DFT results

Compound; Symmetry; Case; Functional; Remark; Highest optical phonon frequency at Γ [1/cm]; lab value
hexagonal ordered Hf0.5Zr0.5; P-6m2, No. 187; ε_biax = +3% in the (0001) plane; SevenNet-l3i5 (machine-learned potential); without LO-TO splitting; 125; -
orthorhombic Nb3PbC; Cmcm, No. 63; -; PET-MAD-S 1.6 (machine-learned potential); without LO-TO splitting; 938; -
tetragonal CaCu2Sn2; I4/mmm, No. 139; -; SevenNet-0 (machine-learned potential); without LO-TO splitting; 167; -
trigonal Ta2Nb2CN; P3m1, No. 156; -; PET-OMAD-S (machine-learned potential); without LO-TO splitting; 648; -
triclinic C10H14O4Pt; P-1, No. 2; -; r2SCAN+rVV10; without LO-TO splitting; 3189; -
orthorhombic InAlPAs; Pmm2, No. 25; uniaxial strain ∥ [001]: +3%; DFT-PBEsol; without LO-TO splitting; 392; -
rhombohedral magnesium metagermanate; R32, No. 155; -; rigid-ion Morse (force field); without LO-TO splitting; 847; MgGeO3 (R-3): highest zone-centre phonon 719 cm⁻¹ (powder, 293 K, Raman spectroscopy)
monoclinic Sc4SiGeTe2; P2/m, No. 10; -; MACE-MPA-0 (machine-learned potential); without LO-TO splitting; 302; -